Simulation summary

Mg3Ga [Pm-3m, No. 221]
functional: PET-OMAD-S (machine-learned potential)
ΔE_f: -0.08 eV atom⁻¹

La2Zn3Ge [Pmm2, No. 25]
functional: HSE06 hybrid DFT
density of states within about 0.2 eV of the Fermi energy: 0.685 states/eV per atom

AuAg2Zn [P4/mmm], on the lattice of AuCu2Zn
functional: DFT (PBEsol)
remark: without LO-TO splitting
ω_max(Γ): 270 cm^-1

Nb5Cu [Cmmm, No. 65], on the lattice of V5Cu
functional: HSE06 hybrid DFT
remark: without LO-TO splitting
ω_max(Γ): 346 cm^-1

Mg6Tl2N [Fm-3m, No. 225]
functional: r2SCAN+SOC
calculated E_g: 0.00 eV

Fe2Si [P-3m1]
functional: HSE06 hybrid DFT
remark: doubtful: the cells may be in different spin or electronic states, so their differences needn't come from the stated change
total magnetic moment per atom: 1.64 Bohr magnetons per atom

HfNi2Si2 [I4/mmm, No. 139], -2% uniaxial strain along [001]
functional: MS-B86bl
density of states within about 0.2 eV of the Fermi energy: 0.466 states/eV per atom
strain energy: 2.336 meV per atom
tension-positive uniaxial stress: -3.141 GPa

Sb3GaP4 [Pm, No. 6]
functional: r2SCAN meta-GGA
atomic volume: 26.3 Å^3/atom

antifluorite sodium selenide
functional: PET-MAD-S 1.6+D3(BJ) (machine-learned potential)
ΔE_f: -1.30 eV atom⁻¹
measured: formation enthalpy = -343.2 kJ/mol, or -1.186 eV/atom

Mg3Hg2ZnSe6 [P3m1, No. 156]
functional: DFT (PBEsol)
Hill shear modulus: 15.58 GPa
VRH Young's modulus: 42.39 GPa
elastic stiffness constant C11: 75.76 GPa
elastic stiffness constant C12: 39.48 GPa
elastic stiffness constant C13: 35.58 GPa

Mn2CoSn [F-43m, No. 216], +1.2% uniaxial strain along [111]
functional: WC
density of states within about 0.2 eV of the Fermi energy: 1.340 states/eV per atom
average Fermi velocity: 2.091 10⁵ m/s
spin polarization near E_F: -58.79 %
highest spin moment of any atom: 3.151 μB

Lu4Ti2MgZnN2 [I4/mmm, No. 139]
functional: MACE-MPA-0 (machine-learned potential)
Hill shear modulus: 61.28 GPa
VRH Young's modulus: 153.2 GPa
elastic stiffness constant C11: 165.7 GPa
elastic stiffness constant C12: 56.72 GPa
elastic stiffness constant C13: 72.08 GPa
elastic stiffness constant C33: 192.8 GPa

ordered In0.2Al0.8P [R3m, No. 160]
functional: r2SCAN meta-GGA
effective mass of electrons: 0.34 m₀

VWO5 [Amm2, No. 38], on the lattice of RuWO5
functional: HISS
remark: doubtful
calculated E_g: 1.08 eV

Ti3Si [Pm-3n]
functional: r2SCAN meta-GGA
atomic volume: 15.5 Å^3/atom

Na2In2SeTe3 [C2, No. 5]
functional: DFT (PBEsol)
effective mass of electrons: 0.19 m₀

Li2TlSbBr6 [R-3]
functional: optB88-vdW
atomic volume: 33.0 Å^3/atom

IrPtSn4 [P4/mmm, No. 123]
functional: DFT (PBEsol)
ΔE_f: -0.42 eV atom⁻¹

AuAg5 [P-62m, No. 189]
functional: EAM (force field)
atomic volume: 17.0 Å^3/atom

CsRbAu2O4 [Amm2]
functional: r2SCAN meta-GGA
average distance d_avg from Cs to the 6 nearest atoms: 3.037 Å

Cu3AsSe3S [R3m], at 2 GPa
functional: r2SCAN meta-GGA
unit cell dimension a: 7.715 Å
unit-cell parameter c: 9.339 Å
crystal density: 5.532 g/cc
mean NN distance: 2.297 Å
shortest Cu–neighbor distance in the first coordination shell: 2.233 Å
longest Cu bond length in the first coordination shell: 2.370 Å

CaLaSi2 [Cmcm], on the lattice of BaLaSi2
functional: HSE06 hybrid DFT
density of states within about 0.2 eV of the Fermi energy: 0.467 states/eV per atom

La2C [P4/mmm, No. 123]
functional: SevenNet-0 (machine-learned potential)
elastic stiffness constant C44: 17.03 GPa
Poisson's ratio (Voigt–Reuss–Hill average): 0.310
speed of sound (longitudinal, polycrystalline): 3.893 km/s
S-wave velocity of the polycrystalline material: 2.041 km/s
elastic-constant Debye temperature T_D: 229.0 K

Ag2MnSnSe4 [I-42m, No. 121], on the lattice of Ag2CdSnSe4
functional: r2SCAN meta-GGA
highest spin moment of any atom: 4.480 μB

copper, -1% uniaxial strain along [110]
functional: r2SCAN meta-GGA
atomic volume: 11.4 Å^3/atom
measured: unstrained Cu (Fm-3m): volume = 11.81 Å³/atom (diffraction)

KAgF6 [R-3m, No. 166], at 1.5 GPa
functional: DFT (PBEsol)
remark: doubtful: two programs disagree under PBEsol
minimum optical phonon frequency ω_min at the Γ point (imaginary modes negative): -67.01 cm^-1

silica [P21/c, No. 14], -0.8% biaxial strain in the (001) plane
functional: DFT (PBEsol)
atomic volume: 14.8 Å^3/atom
measured: unstrained SiO2 (P3221): volume = 12.56 Å³/atom (diffraction)

MnMg3Se4 [P-42m, No. 111]
functional: DFT (PBEsol)
effective mass of electrons: 0.47 m₀

TaW5 [Cmmm]
functional: optB88-vdW
remark: doubtful: it includes the strain energy of another functional's geometry
ΔE_f: -0.07 eV atom⁻¹

Mn3PdC [Pm-3m]
functional: MACE-MPA-0 (machine-learned potential)
remark: not the ground state; without LO-TO splitting
ω_max(Γ): 599 cm^-1

KGaSnS4 [I-4], -0.75% biaxial strain in the (001) plane
functional: DFT (PBEsol)
low-frequency dielectric constant: 8.0

Rb2TiCl4Br2 [I4/mmm, No. 139]
functional: PET-OMat-S+D3(BJ) (machine-learned potential)
bulk modulus B: 15 GPa